{"formula": "Ta2Nb9", "sg": "No. 12", "case": "uniaxial [001] strain of +4.5%", "xc": "GGA-PBEsol", "density of states within about 0.4 eV of the Fermi level [states/eV per atom]": 1.357, "energy relative to the unstrained cell [meV/atom]": 9.445, "uniaxial stress, positive in tension [GPa]": 3.484}
{"formula": "PdPtBi2O8", "sg": "No. 10", "case": "-1% biaxial strain parallel to (100)", "xc": "GGA-PBEsol", "volume [Å³ per atom]": 12.8}
{"formula": "C28H30O2S2", "sg": "No. 2", "case": "1 GPa", "xc": "r²SCAN+D3(BJ)", "lattice constant a [Å]": 4.816, "lattice constant b [Å]": 7.636, "lattice constant c [Å]": 14.82, "density [g/cm³]": 1.436, "mean distance to the nearest neighbour [Å]": 1.166, "shortest distance from C to its first shell of neighbours [Å]": 1.080, "measured": "C28H30O2S2 (P-1): a = 5.118, b = 7.873, c = 15.815 Å (single crystal, 293 K, single-crystal X-ray diffraction, on the paper's own axes)"}
{"formula": "H3PO4", "sg": "Cm", "case": "at 4 GPa", "xc": "rev-vdW-DF2", "mean electron effective mass [electron masses]": 0.48}
{"formula": "PbZn4Se5", "sg": "I4/mmm", "xc": "SCAN", "density of states within about 0.2 eV of the Fermi level [states/eV per atom]": 0.142}
{"formula": "SrLa2SnO6", "sg": "No. 148", "xc": "MACE-MPA-0 (machine-learned potential)", "volume [Å³ per atom]": 16.3}
{"formula": "CuSn2Te3", "sg": "No. 71", "xc": "PET-OMat-S (machine-learned potential)", "shear modulus (Hill average) [GPa]": 16.53, "Young's modulus (Hill average) [GPa]": 44.57, "Poisson's ratio (Hill average)": 0.348, "longitudinal speed of sound in a polycrystal [km/s]": 3.241, "transverse speed of sound in a polycrystal [km/s]": 1.566, "elastic Debye temperature [K]": 172.4}
{"formula": "CoPt2Ni5", "sg": "No. 139", "case": "[001] axis strained by +1.5%, remaining dimensions unchanged", "xc": "GGA-PBEsol", "net magnetic moment [μB per atom]": 0.69}